First-principles data

With r2SCAN+rVV10, we obtain for portlandite (calcium hydroxide) a density of 2.34 g/cm³, an energy above competing phases of -40 meV/atom and a cohesive energy of 4.57 eV/atom. In experiments on it, the density is 2.2 g/cm³ (relative density) and the cohesive energy is 2097.9 kJ/mol (298.15 K, enthalpy of atomisation at 298 K).
With r²SCAN, we obtain for BaGeO3 (barium germanate) [P2_12_12_1] a density of 5.02 g/cm³, an energy above competing phases of 15 meV/atom and a cohesive energy of 5.37 eV/atom. When BaGeO3 (hexagonal) is measured, the density is 4.73 g/cm³.
Calculations on BNbRh [P-62m] with r²SCAN yield an energy of formation of -0.58 eV per atom.
Calculations on CoPTa [Pnma] with r²SCAN yield a net moment of 0.24 μB per atom.
Calculations on C2Cl3O4Sc [C2/m] with r2SCAN+rVV10 yield an energy of formation of -1.76 eV per atom.
With r²SCAN, we obtain for AsSSe [P3_121] an energy of formation of -0.10 eV per atom.
Calculations on Co2TiSi [Fm-3m] (transition: Curie) with PBE linear response, mean field yield a mean-field Curie temperature by linear response of 696 K.
Calculations on Ca4CoO5 [C2/m] with r2SCAN+U+rVV10 (remark: the magnetic order is undecided) yield a largest atomic moment of 2.67 μB, a magnetisation of 0.27 T and a lead of parallel spins over the best other order of 0.0 meV per magnetic atom.
Calculations on FLi7N2 [R-3m] with r²SCAN yield a net moment of 0.00 μB per atom.
Calculations on Ag3PS4 (silver thiophosphate) [C2] with r2SCAN+rVV10 yield a computed band gap of 1.72 eV. When Ag3PS4 (Pmn21) is measured, the optical gap is 2.43 eV (at room temperature, by diffuse reflectance).
Calculations on MnO2 (manganese dioxide) [P6_3/m] with r2SCAN+U yield a net moment of 0.00 μB per atom.
Calculations on MnCN2 (manganese carbodiimide) [I-42d] with r²SCAN yield a density of 2.86 g/cm³, an energy above competing phases of 48 meV/atom and a cohesive energy of 5.37 eV/atom.